Simulation summary

When aluminum substituting for germanium in a sheet of GeSe (3.7% Al) is calculated with LDA, the net μ_spin per cell is 1 μ_B and the largest atomic spin magnetic moment is 0.173 μ_B.
When RbKNaSb (F-43m) is calculated with r2SCAN, the unit-cell parameter a is 8.199 Å.
When Ru4YAs2P10 (P1) is calculated with SevenNet-l3i5 (machine-learned potential), the polycrystalline shear modulus in the Voigt-Reuss-Hill approximation is 46.77 GPa, the modulus of elasticity (Hill average) is 127.7 GPa, the max. Γ phonon freq. (computed cell) is 405.9 1/cm, the mixing energy relative to YRu4P12 and YRu4As12 in the Im-3 structure is 1.968 meV atom⁻¹, the polycrystalline Poisson's ratio ν (Hill average) is 0.365 and the vL (polycrystal) is 6.147 km/s.
We ran r2SCAN on a neutral missing rhodium atom in RhTa2C (R-3m) (28-atom cell, from the pure elements) and found that its formation energy E_f is 2.98 eV.
We ran HSE06 on bismuth substituting for tin in SnCdCu2Se3Te (P1) (1 in 5) and found that its calculated widest DOS gap near the Fermi level EF is 0.929 eV and its calculated energy separation between the highest filled and lowest empty states is 0.000 eV.
When CuAg2 (C2/m) is calculated with HSE06, the near-Fermi-level density of states (DOS, window half-width ≈ 0.4 eV) is 0.246 states/eV per atom.
When tin substituting for lead (site 3 of 3) in Zr2HfPb3O9 (P3m1) (1 in 9) is calculated with PBEsol, the calculated widest DOS gap near the Fermi level EF is 2.753 eV and the calculated energy separation between the highest filled and lowest empty states is 2.753 eV.
When a neutral manganese antisite on the platinum site in ZnPtCoMn (F-43m) (32-atom cell) is calculated with r2SCAN, the average outward breathing displacement of the defect's nearest neighbours is 0.006 Å and the largest displacement of a host atom is 0.033 Å.
We ran PBEsol on the (11-20) surface of Ti4Co3Pd (R-3m) (10.6 Å film) and found that its average nearest-neighbor distance ⟨dNN⟩ is 2.448 Å, its z_max − z_min of the slab's atomic positions is 8.581 Å and its minimum distance between any two atoms is 2.299 Å.
We ran PBEsol on GaInBP3 (Cm) and found that its V/N is 18.3 Å³/atom.
When Pd4Zr3Sb4 (I-42m) is calculated with LDA (remark: doubtful: it includes the strain energy of another functional's geometry), the E_f is -0.74 eV atom⁻¹.
We ran WC on oxygen substituting for fluorine (4-fold site) in MnKRb2F6 (I4/m) (1 in 18) and found that its net μ_spin per cell is 11 μ_B and its largest atomic spin magnetic moment is 3.618 μ_B.
When the (100) facet of InZr2Mg (I4/mmm) (4.4 Å film) is calculated with r2SCAN, the electron work function is 3.54 eV.
We ran BEEF-vdW on the (001) facet of Ni2Co (I4_1/amd) (10.3 Å film) and found that its net spin moment is 1.06 μ_B/atom.
When hydrogen substituting for oxygen in Ca3SiO (Imma) (1 in 6) is calculated with SevenNet-0 (machine-learned potential), the ΔE_sub is 5.42 eV.
When the (100) facet of Ga5P4Sb (I-4) (17.6 Å film) is calculated with HSE12s+SOC, the calculated bandgap is 1.67 eV.
We ran r2SCAN on a neutral missing phosphorus atom in CdSiAsP (I2_12_12_1) (32-atom cell, from the pure elements) and found that its formation energy E_f is 2.94 eV.
When a neutral missing hafnium atom in Ni5HfSc4 (P4/mmm) (40-atom cell) is calculated with r2SCAN, the average outward breathing displacement of the defect's nearest neighbours is 0.162 Å and the largest displacement of a host atom is 0.349 Å.
When a neutral titanium antisite on the tungsten site in WTiHfGe6 (P2) (36-atom cell) is calculated with r2SCAN+SOC, the near-Fermi-level density of states (DOS, window half-width ≈ 0.4 eV) is 0.302 states/eV per atom.
We ran PET-OMat-S (machine-learned potential) on a neutral missing tellurium atom (7-fold site) in K3SiTe3 (C2/m) (28-atom cell, from the pure elements) and found that its formation energy E_f is 1.84 eV.
When B19 TiAu (Pmma) is calculated with PET-OMat-S (machine-learned potential), the V/N is 17.1 Å³/atom. In experiments on TiAu (Pm-3m), the volume is 17.23 Å³/atom (diffraction).
When germanium substituting for gallium (site 1 of 3) in AlGaAsSb (Cm) (1 in 9) is calculated with r2SCAN+D3(BJ), the calculated widest DOS gap near the Fermi level EF is 0.327 eV and the calculated energy separation between the highest filled and lowest empty states is 0.000 eV.
When a neutral tungsten antisite on the niobium site in W2NbZrN4 (P-6m2) (32-atom cell) is calculated with PBEsol, the near-Fermi-level density of states (DOS, window half-width ≈ 0.4 eV) is 0.320 states/eV per atom.
We ran r2SCAN on InRbP (C2/m) and found that its hole effective mass mh* harmonically averaged over directions is 0.505 m_0.
When CuGe2P3 (Imm2) is calculated with SevenNet-l3i5 (machine-learned potential), the bulk modulus B is 80 GPa. Experiment gives CuGe2P3 (E1, F-43m) a bulk modulus of 86.7 GPa.
When a neutral missing nitrogen atom (4-fold site) in Ca3Li4Si2N6 (C2/m) (30-atom cell) is calculated with DSH, the calculated widest DOS gap near the Fermi level EF is 1.663 eV, the calculated energy separation between the highest filled and lowest empty states is 1.484 eV, the net μ_spin per cell is 1 μ_B and the largest atomic spin magnetic moment is 0.073 μ_B.
We ran BEEF-vdW on the (010) facet of Zn2HgS3 (Fdd2) (17.6 Å film) and found that its ionisation energy is 6.19 eV.
We ran Stillinger-Weber (force field) on Zn2STe (I-42d) and found that its V/N is 24.2 Å³/atom.
When Mg8Sb3AsN2 (Amm2) is calculated with PET-OMAD-S (machine-learned potential), the max. Γ phonon freq. (computed cell) is 502.4 1/cm and the mixing energy relative to Mg4Sb2N and Mg4As2N in the I4/mmm structure is 11.52 meV atom⁻¹.
When PtPdF8 (Imm2) is calculated with HSEsol (remark: doubtful), the hole effective mass mh* harmonically averaged over directions is 3.984 m_0.
We ran r2SCAN on the (010) facet of Ga5P2AsSb2 (Imm2) (8.1 Å film) and found that its electron affinity (EA) is 4.04 eV.
When HgCdBeTe3 (Cm) is calculated with PBEsol, the calculated bandgap is 0.71 eV.